| crystal | symmetry | experimental value | functional | remark | result |
|---|---|---|---|---|---|
| fcc Co | - | C12 160 GPa (298 K), Poisson's ratio 0.337 (β (fcc), 298 K); Co (P63/mmc): longitudinal speed of sound 5.73 km/s (298 K) | PBEsol | doubtful | elastic constant C12 192.9 GPa; Poisson's ratio (Hill average) 0.293; longitudinal speed of sound in a polycrystal 6.424 km/s |
| Ni | Fm-3m | C12 147.3 GPa (cubic, single crystal, 298 K), C44 123.5 GPa (fcc, single crystal, 300 K, adiabatic), ordered moment 0.6 μB (fcc, for Ni, 0 K, neutron diffraction), Poisson's ratio 0.31 (293 K), longitudinal speed of sound 5.83 km/s (298 K, isotropic average from elastic moduli), transverse speed of sound 2990 m/s, or 2.99 km/s | PBE | - | elastic constant C12 156.2 GPa; elastic constant C44 127.4 GPa; largest spin moment on one atom 0.650 μB; Poisson's ratio (Hill average) 0.294; longitudinal speed of sound in a polycrystal 5.975 km/s; transverse speed of sound in a polycrystal 3.228 km/s |
| bcc Fe | Im-3m | C12 141 GPa (α, single crystal), C44 118 GPa (cubic, single crystal, 298 K, adiabatic), ordered moment 2.2 μB (for Fe, by neutron scattering) | LDA | - | elastic constant C12 192.1 GPa; elastic constant C44 131.2 GPa; largest spin moment on one atom 2.203 μB |